Computed values

crystal  space group  system  method  remark  result  experiment
gallium(III) arsenide  P63mc  on the lattice of InAs  mBJ  doubtful: so small a gap may close between the k-points  theoretical energy band gap 0.06 eV  unstrained GaAs (phase not stated): band gap = 1.43 eV (near room temperature)
bismuth telluride chloride  -  sheet, +0.8% uniaxial strain along a shortest lattice vector  SCAN  doubtful  ionisation energy 6.09 eV  -
TiMo2ReTe8  P-6m2  at 1 GPa  rev-vdW-DF2  -  DOS near EF (about ±0.4 eV) 0.435 states/eV per atom  -
cubic PbTiO3  Pm-3m  -  DFT (PBEsol)  -  atomic volume 12.0 A^3/atom  PbTiO3 (P4mm): volume = 12.62 Å³/atom (298 K, diffraction)
SnCdO2  P4mm  -  HSE06@PBE  -  theoretical energy band gap 1.19 eV  -
Si3GeO8  Cmmm  -  DFT (PBE)  -  theoretical lowest direct band-gap energy E_dir 3.550 eV  -
Ag5Ir5YNa  Cmm2  at 6 GPa  DFT (PBEsol)  -  theoretical energy band gap 0.00 eV  -
Mo2WNb  Fm-3m  -  DFT (PBE)  -  C44 92.31 GPa; unscreened plasma energy averaged over polarisation directions 7.493 eV; (ρλ)_avg over directions 7.312 10⁻¹⁶ Ω m²; Poisson's ratio from the Hill-averaged bulk and shear moduli 0.306; aggregate compressional wave velocity VP 5.784 km s⁻¹; polycrystalline transverse sound velocity 3.055 km s⁻¹  -
wurtzite AlN  P63mc  +1.5% biaxial strain in the (0001) plane  revPBE+D3(BJ)  -  atomic volume 10.5 A^3/atom  unstrained AlN (P63mc): volume = 10.43 Å³/atom (diffraction)
GeHfO4  P312  -  MACE-MPA-0+D3(BJ) (machine-learned potential)  doubtful: it relaxed to a cell whose proportions differ from the given one's by over 8%  E_f -2.57 eV atom⁻¹  -
zinc-blende gallium(III) nitride  -  -  GW (G0W0@PBE)  -  theoretical energy band gap 2.88 eV  band gap = 3.3 eV (zincblende, 0 K, direct)
Zn2Nb  Fd-3m  -  WC  -  DOS near EF (about ±0.2 eV) 0.355 states/eV per atom  -
SnBaSO6  F-43m  -  MACE-MPA-0 (machine-learned potential)  -  aggregate compressional wave velocity VP 6.554 km s⁻¹; polycrystalline transverse sound velocity 3.986 km s⁻¹; θD from elastic constants 559.2 K  -
InAgPCl  P3m1  +3% biaxial strain in the (10-10) plane  PET-OMAD-S+D3(BJ) (machine-learned potential)  without LO-TO splitting  highest optical phonon frequency at Γ 339 cm-1  -
NbHfN2  Cm  -1% biaxial strain in the (001) plane  DFT (r2SCAN)  -  DOS near EF (about ±0.4 eV) 0.293 states/eV per atom; E(ε) − E(0) 2.026 meV/atom; average in-plane stress (tensile positive) -4.336 GPa  -
PtPdSi2  Pmn21  -  DFT (PBEsol)  -  E_f -0.69 eV atom⁻¹  -